According to GGA-PBEsol, NaLi2F3 [P2/m] (+1% biaxial strain in (010), no Poisson relaxation) has an electron effective mass of 0.72 m0.
According to GFN1-xTB (tight binding), SnSi4 [R-3m] (+1.2% biaxial strain in the (10-10) plane) has an energy difference ΔE with respect to the unstrained lattice of 3.031 meV atom⁻¹ and an average in-plane stress (tensile positive) of 1.665 GPa.
At the revPBE level, NaBaZrNbO6 [F-43m] (remark: doubtful: it includes the strain energy of another functional's geometry) shows a heat of formation of -2.6 eV atom⁻¹.
According to GGA-PBEsol, rhombohedral BaTiO3 has a relative energy E_rel (reference: Amm2 structure) of -0.28 meV atom⁻¹.
According to GGA-PBEsol, FeCoPd2 [Fm-3m] has a lowest zone-center optical phonon frequency (negative if imaginary) of 140.0 cm-1.
According to PET-OMat-S (machine-learned potential), WMoCo6 [P-6m2] (+0.5% biaxial strain parallel to (0001)) has an energy difference ΔE with respect to the unstrained lattice of 0.873 meV atom⁻¹ and an average in-plane stress (tensile positive) of 2.425 GPa.
Experiment gives GaSe (hexagonal) a density of 5.03 g/cm³ (300 K). According to GGA-PBE, GaSe [P63/mmc] has an a-axis length of 3.836 angstrom, a unit-cell parameter c of 6.767 angstrom, a ρ_calc of 5.726 g/cm³, a mean NN distance of 2.787 angstrom, a smallest first-neighbour distance of gallium of 2.787 angstrom and a d_max from Ga to its first coordination shell of 2.787 angstrom.
At the MACE-MPA-0 (machine-learned potential) level, Cd5SeTe4 [R3m] shows a lowest zone-center optical phonon frequency (negative if imaginary) of 19.74 cm-1.
According to PET-OMat-S (machine-learned potential), TiIrNi2Si8 [Cmmm] (remark: without LO-TO splitting) has a highest optical phonon frequency at Γ of 378 cm-1.
At the MACE-MPA-0 (machine-learned potential) level, Pb2TiRuO6 [Pmm2] (+0.8% biaxial strain parallel to (001)) shows a cell volume per atom of 13 Å3/atom.
In experiments on RbGeI3 (Pm-3m) at ambient pressure, the volume is 43.07 Å³/atom (diffraction). At the r²SCAN level, RbGeI3 [Pm-3m] (at 1 GPa) shows a cell volume per atom of 40 Å3/atom.
According to GGA-PBEsol, CsW3Cl9 [P-3] (+0.8% biaxial strain in the (0001) plane) has a cell volume per atom of 26 Å3/atom.
At the SCAN level, BaFe2PAs [I4mm] (+3% biaxial strain in (110), no Poisson relaxation) shows an electronic density of states near the Fermi level (within about 0.2 eV) of 0.558 states/eV per atom, an energy difference ΔE with respect to the unstrained lattice of 20.73 meV atom⁻¹ and an average in-plane stress (tensile positive) of 5.763 GPa.
At the LDA level, SiSn [I-4m2] shows a heat of formation of 0.4 eV atom⁻¹.
According to GGA-PBE, NbSF2 [P4/mmm] (-3% biaxial strain parallel to (001)) has an electronic density of states near the Fermi level (within about 0.2 eV) of 0.407 states/eV per atom and an average Fermi velocity of 5.500 10⁵ m/s.
At the PET-OMat-S (machine-learned potential) level, SrCaH4 [Pmn21] shows a bulk modulus of 41 GPa.